Computed values

At the hybrid DFT (HSE06) level, Rb₅OCl₃ (space group P4/mmm, #123) shows a calculated band gap of 1.59 eV.
According to hybrid DFT (HSE06), Ag₂BaSnSe₄ (space group I222, #23) has a calculated band gap of 0.96 eV. Experimentally, Ag2BaSnSe4 (I222) has a band gap of 1.42 eV (298 K, diffuse reflectance).